Simulation summary

PtS$_2$ (platinum disulphide) (P$\bar{3}$m1) by r2SCAN+rVV10 (remark: doubtful: it relaxed to a cell whose proportions differ from the given one's by over 8%) → volume 18.7 Å³/atom; vs observed: volume = 18.26 Å³/atom (diffraction)
Si4 Ti1 V1 (Amm2) by PET-OMAD-S (machine-learned potential) → volume 13.3 Å³/atom
AlB2-type yttrium diboride (P6/mmm) by DFT-PBE → volume 12.1 Å³/atom; vs observed: volume = 11.98 Å³/atom (diffraction)
Ag1 Au3 (Pm$\bar{3}$m) by DFT-PBE → volume 18.0 Å³/atom
S3 Se1 Zn4 (Amm2) by DFT-PBEsol → volume 20.0 Å³/atom
S8 Si1 Sn3 (C2) by PET-OMAD-S (machine-learned potential) → volume 26.3 Å³/atom
Cd2 Ge1 O8 Sn1 Zn2 (Pmm2) by MACE-MPA-0+D3(BJ) (machine-learned potential) → volume 12.5 Å³/atom
Ba2SrHf3O9 (Cmmm) by PBEsol+U → volume 14.1 Å³/atom
As1 Cd2 P1 Se6 (R3) by PET-OMAD-S+D3(BJ) (machine-learned potential) → volume 22.9 Å³/atom
As3 In4 P1 (P$\bar{4}$3m) by GFN1-xTB (tight binding) → volume 27.7 Å³/atom
Ge1 Si3 (P3m1) by DFT-PBE → volume 21.3 Å³/atom
gamma′-NbCo$_3$ by DFT-PBEsol → volume 11.6 Å³/atom
Ni1 Pt3 Si4 (Pm) by PET-OMat-S (machine-learned potential) → volume 14.5 Å³/atom
Ca1 F6 Sr2 (P$\bar{3}$m1) by DFT (LDA) → volume 14.3 Å³/atom
CaZnC2O6 (R-3) by PBE+U → volume 11.2 Å³/atom
Ge1 Pd2 Si1 (Pmn2$_1$) by PET-OMAD-S (machine-learned potential) → volume 15.2 Å³/atom
GeSiCSn (P3m1) by DFT-PBE → volume 19.4 Å³/atom
TaNb3P3N (Pm) by DFT-PBEsol → volume 14.3 Å³/atom
anti-CdI2-type Ti2O (P-3m1) by DFT (r2SCAN) → volume 12.1 Å³/atom
Al1 Ga1 P2 (P$\bar{4}$m2) by DFT-PBE → volume 20.9 Å³/atom
C2 N4 Si1 (Pn$\bar{3}$m) by PET-OMAD-S (machine-learned potential) → volume 21.2 Å³/atom
CaGe2Sn3O6 (Cm) by MACE-MPA-0 (machine-learned potential) → volume 18.7 Å³/atom
Al1 As4 Ga1 In8 P6 (P1) by PET-OMAD-S (machine-learned potential) → volume 25.4 Å³/atom
Al1 In2 N4 Sc1 (Pmmm) by DFT-PBE → volume 11.6 Å³/atom